Calculated properties

With DFT-r2SCAN, we obtain for PdCo2Sn4 (C2/m) a minimum first-shell coordination distance d_min of Sn of 2.600 Å and a first-shell Sn bond distance (max.) of 3.228 Å.
With rMS-RPBEl, we obtain for LaIr2AsSi (I4mm, no. 107) a V/N of 18 Å^3/atom.
Calculations on CaCoSb2 (P4/nmm, no. 129) (at 4 GPa) with DFT-r2SCAN (remark: doubtful) yield a V/N of 22 Å^3/atom.
Calculations on Nb5Si3 (I4/mcm) (at 12 GPa) with DFT-r2SCAN yield a D(E) averaged from about 0.4 eV below to about 0.4 eV above EF of 0.376 states/eV per atom.
Calculations on LiLu2FeO6 (R-3, no. 148) (spins up-up-down) with r2SCANh yield a calculated energy gap of 2.2 eV.
Calculations on LaMoN3 (Ama2, no. 40) (on the lattice of YMoN3) with BEEF-vdW yield a calculated energy gap of 1.2 eV.
Calculations on La4BiAs2Te (P2/m, no. 10) with DFT-HSE06 yield a V/N of 32 Å^3/atom.
Calculations on Ba6MoW3O18 (R3, no. 146) with DFT-r2SCAN yield a calculated minimum direct band gap of 3.485 eV.
With DFT-PBEsol, we obtain for Cd3ZnSSe3 (P3m1, no. 156) (+1.5% uniaxial strain along [1-100]) a strain energy of 0.714 meV per atom and a uniaxial tensile stress (negative in compression) of 0.665 GPa.
Calculations on TiMoCo3Pt3 (P-4m2, no. 115) (-0.75% biaxial strain in the (001) plane) with DFT-PBEsol yield a D(E) averaged from about 0.2 eV below to about 0.2 eV above EF of 0.943 states/eV per atom, a spin polarisation in the vicinity of the Fermi level of -40.53 %, a largest single-site spin moment (m_max) of 1.340 μ_B, a strain energy of 1.905 meV per atom and an average in-plane stress (tensile positive) of -2.979 GPa.
Calculations on Ba3In2As2P2 (Cm, no. 8) (+1.5% biaxial strain in the (001) plane, other dimensions held) with GW (G₀W₀@r2SCAN) yield a calculated energy gap of 0.8 eV.
With DFT-PBEsol, we obtain for YCuGeS3 (P21/m) (on the lattice of YCuSnS3) an arithmetic mean of the Voigt and Reuss shear moduli of 18.56 GPa, an isotropic Young's modulus in the Voigt–Reuss–Hill (VRH) scheme of 47.87 GPa, a VRH Poisson's ratio of 0.290, a polycrystalline longitudinal sound velocity of 3.822 km s⁻¹ and an aggregate shear-wave velocity VS of 2.078 km s⁻¹.
With DFT-r2SCAN, we obtain for HfFeAs (P-62m) (remark: not the ground state; doubtful) a B0 of 167 GPa.
Calculations on Bi2Te3O10 (C2/c, no. 15) (-1.5% biaxial strain in the (001) plane) with DFT-r2SCAN yield a V/N of 16 Å^3/atom.
Calculations on NbWS5 (P21/m, no. 11) with DFT (LDA) yield a D(E) averaged from about 0.4 eV below to about 0.4 eV above EF of 0.169 states/eV per atom.
With r2SCAN+rVV10, we obtain for Ta2NbWSe8 (Pmm2, no. 25) (+1.5% biaxial strain in the (010) plane) a lattice parameter a of 3.470 Å, a b-axis length of 12.95 Å, a c of 6.032 Å, a ρ of 7.783 g/cm^3, a mean nearest-neighbour distance of 2.580 Å and a minimum first-shell coordination distance d_min of Ta of 2.574 Å.
Calculations on PuGe (Pnma, no. 62) with DFT-PBEsol yield a ρ of 11.90 g/cm^3, a mean nearest-neighbour distance of 2.783 Å, a lattice parameter a of 8.453 Å, a b-axis length of 3.978 Å and a mean bond length between the Ge site and its 2 nearest neighbours of 2.623 Å.
With HSE06+D3, we obtain for Zr2TiS4Se2 (P3m1, no. 156) a calculated energy gap of 0.8 eV.
Calculations on CsK2InBr4 (I4/mmm) (at 2 GPa) with DFT-HSE06 yield a lattice parameter a of 6.645 Å, a c of 13.23 Å, a ρ of 3.671 g/cm^3, a mean nearest-neighbour distance of 3.256 Å, a minimum first-shell coordination distance d_min of K of 3.307 Å and a first-shell K bond distance (max.) of 3.326 Å.
With DFT-PBEsol, we obtain for Mg3Hg4Se2Te5 (R3m) (+1.6% uniaxial strain along [0001]) a V/N of 32 Å^3/atom.
Calculations on C2N2Se (Cmce, no. 64) (at 8 GPa) with rVV10 yield a V/N of 15 Å^3/atom. Experimentally, C2N2Se (Pbca) at ambient pressure has a volume of 20.38 Å³/atom (diffraction).
With HSE06@PBE, we obtain for CdZnSnO4 (Pmma, no. 51) (-1% uniaxial strain along [001]) a calculated minimum direct band gap of 2.130 eV.
With DFT-HSE06, we obtain for Zn3HgSe4 (Fmm2, no. 42) (Aem2 order) a calculated energy gap of 1.6 eV.
With DFT-PBEsol, we obtain for PdRu6Sn4 (P3m1, no. 156) (at 6 GPa) a D(E) averaged from about 0.4 eV below to about 0.4 eV above EF of 0.976 states/eV per atom, a spin polarisation in the vicinity of the Fermi level of -2.51 % and a largest single-site spin moment (m_max) of 0.275 μ_B.